DFT results

We ran RPBE on Mg₄Nb₂O₉ (P-3c1, no. 165) and found that its lattice parameter a is 5.254 angstrom and its c-axis lattice parameter is 14.290 angstrom. In experiments on Mg4Nb2O9 (P-3c1), a = 5.161, c = 14.028 Å (diffraction).
When B1 lithium fluoride is calculated with B3LYP, the calculated energy gap is 11.73 eV. When it is measured, the band gap is 13.7 eV (single crystal, optical absorption).